crystal & space group & case & functional & remark & result & measured \\
\hline
OsNb$_2$B$_2$ & P4/mnc & - & DFT (r2SCAN) & - & atomic volume 11.9 Å³ per atom & - \\
AlPt$_2$ & Pnma & - & DFT (r2SCAN) & - & ΔE$_f$ -0.91 eV per atom & AlPt2 (Pmma): formation enthalpy -264 kJ/mol (quoted from the de Boer 1988 and Pretorius 1991 compilations) \\
TiZr$_3$N$_4$ & R-3m & (01-18) surface & the study of adsorption in HSE06 (starting from r2SCAN's structures) & - & O adsorption energy (HSE06) -1.184 eV & - \\
NbGaO$_4$ & C2/m & $\mathrm{Co_{Ga}}$ center & r2SCAN, against HSE06's band edges & - & donor energy level below the bottom of the conduction band 3.47 eV; defect acceptor level above the valence band edge 3.13 eV; min(E$_T$ − E$_V$, E$_C$ − E$_T$) for the deepest defect level 1.99 eV & - \\
Ta$_4$SiC$_2$ & P6$_3$/mmc & (10-13) surface & DFT (r2SCAN) & - & work function φ 4.06 eV & - \\
In$_7$ScLa$_{24}$O$_{48}$ & Cm & - & r2SCANh & - & ΔE$_f$ -3.29 eV per atom & - \\
GaCu$_4$Y & Cmmm & (131) surface & DFT (r2SCAN) & - & γ$_{surf}$ 1.51 J/m^2 & - \\
ZnCdS$_2$ & P-4m2 & (001) surface & DFT (r2SCAN) & - & γ$_{surf}$ 0.66 J/m^2 & - \\
Ga$_5$Ni$_2$Sc$_5$ & C2/m & - & DFT (r2SCAN) & - & elongation ratio of the Wulff shape 1.1; Wulff shape flatness 1.1; Wulff area fraction of the main facet family 29 %; mean specific surface energy of the Wulff polyhedron 1.448 J/m^2; 5 nm particle formation energy -0.455 eV per atom; sphericity of the Wulff shape 0.95 & - \\
MoW$_7$ & R-3m & - & DFT (r2SCAN) & 47% if the elements aren't told apart & Wulff area fraction of the main facet family 24 % & - \\
MnGaGe & P4/nmm & - & DFT (r2SCAN) & - & elongation ratio of the Wulff shape 1.134; Wulff shape flatness 1; Wulff area fraction of the main facet family 51 %; mean specific surface energy of the Wulff polyhedron 1.00 J/m^2; 5 nm particle formation energy 0.011 eV per atom; sphericity of the Wulff shape 0.95 & - \\
CaLa2SnO6 & R-3 & - & r2SCAN, without spin-orbit coupling, over all directions & - & electron effective mass 0.86 m₀ & - \\
MoVKO$_6$ & Pnma & - & DFT (r2SCAN) & - & magnetization M 0.00 μB/atom & - \\
LuAg4 & I4/m & (231) surface & DFT (r2SCAN) & - & γ$_{surf}$ 1.24 J/m^2 & - \\
CrGe$_2$O$_6$ & P4$_2$/mnm & - & r2SCAN+U & - & ΔE$_f$ -1.94 eV per atom & - \\
Fe$_2$LaAsN & Cmcm & (112) surface & DFT (r2SCAN) & - & γ$_{surf}$ 0.95 J/m^2 & - \\
AgHC2O2 & P21/c & - & r2SCAN+rVV10 & - & ΔE$_f$ -0.54 eV per atom & - \\
InZnGeAs$_3$ & I-42d & (112) surface & r2SCAN+rVV10 & may be polar & γ$_{surf}$ 0.88 J/m^2 & - \\
InRhLa & P-62m & (21-31) surface & DFT (r2SCAN) & - & γ$_{surf}$ 1.04 J/m^2 & - \\
RhAl31Sb8As24 & R3m & - & r2SCAN+rVV10 & - & shear modulus G 38 GPa; Young's modulus E 97 GPa & - \\
SnIn$_2$ZnP$_4$ & I-4 & - & the study of doping limits (r2SCAN+rVV10, against HSE06's band edges) & - & Fermi-level limit for hole doping, measured upward from the top of the valence band 0.33 eV; n-type doping limit (E$_{CBM}$ − E$_F$) 0.227 eV & - \\
FeAl & P4/mmm & (110) surface & RPBE & - & RPBE-calculated carbon adsorption energy ΔE_C* 2.04 eV & - \\
weberite Cd$_2$Sb$_2$O$_7$ & - & - & hybrid DFT (HSE06) & - & atomic volume 12.4 Å³ per atom & - \\
CuCo & R-3m & (02-21) surface & DFT (r2SCAN) & - & work function φ 4.61 eV & - \\